Simulation summary

Q: What does rev-vdW-DF2 give for F2 O1 (Pnma, no. 62) (at 4 GPa) (remark: doubtful)?
A: The harmonic average of the effective mass of holes over crystal directions is 3.733 m_0.

Q: What does DFT-PBEsol give for Cu1 Ni3 Pt4 (P4/mmm, no. 123)?
A: The D(E) averaged from about 0.2 eV below to about 0.2 eV above E$_{F}$ is 1.360 states/eV per atom, the spin polarization near the Fermi level is -40.94 %, the largest local spin magnetic moment μ$_{spin}$ is 0.696 μ_B, the E$_{MCA}$ (positive: easy axis, negative: easy plane) is 0.228 meV per atom, the MAE per unit volume (positive for easy-axis anisotropy) is 2.818 MJ/m³ and the atomic orbital magnetic moment (most magnetic element) is 0.018 μ_B.

Q: What does OFR2 give for Ga5 Hf3 (Pmmm, no. 47) (remark: doubtful: it includes the strain energy of another functional's geometry)?
A: The formation energy from the elements is -0.5 eV/atom.

Task: estimate the PET-MAD-S 1.6 (machine-learned potential) result for W2Ru4IrPt (C2) (Amm2 order).
Answer: mean atomic volume 14 Å³/atom

Task: estimate the DFT (r2SCAN) result for Mn5Ga2Ge (I-4m2) (+2% biaxial strain in the (001) plane, other dimensions held) (remark: not the ground state).
Answer: calculated band gap E$_{g}$ 0.0 eV

Task: estimate the SevenNet-0 (machine-learned potential) result for Ba2FePtO6 (Fm-3m).
Answer: lowest q = 0 optical phonon frequency ν$_{opt}$ (minus sign if imaginary) 116.2 cm^-1

Task: estimate the SevenNet-l3i5 (machine-learned potential) result for FeSbP (Pmn21).
Answer: formation energy from the elements -0.2 eV/atom

Q: What does DFT-PBEsol give for Na1 O2 Y1 (P6$_{3}$/mmc, no. 194) (at 10 GPa)?
A: The mean atomic volume is 13 Å³/atom.
In experiments on Na1 O2 Y1 (C2/c) at ambient pressure, the volume is 13.62 Å³/atom (diffraction).

Q: What does hybrid DFT (HSE06) give for epsilon-TiO?
A: The calculated band gap E$_{g}$ is 0.0 eV.

Task: estimate the OFR2 result for Cr1 Li1 Se2 (R$\bar{3}$m, no. 166).
Answer: formation energy from the elements -0.9 eV/atom

Q: What does DFT (LDA) give for Co1 Pt5 (P4/mmm, no. 123) (remark: doubtful)?
A: The E$_{MCA}$ (positive: easy axis, negative: easy plane) is 0.161 meV per atom and the MAE per unit volume (positive for easy-axis anisotropy) is 1.801 MJ/m³.

Q: What does OFR2 give for Au2 Cu1 Pb1 Te4 (I$\bar{4}$2m, no. 121)?
A: The D(E) averaged from about 0.2 eV below to about 0.2 eV above E$_{F}$ is 0.528 states/eV per atom.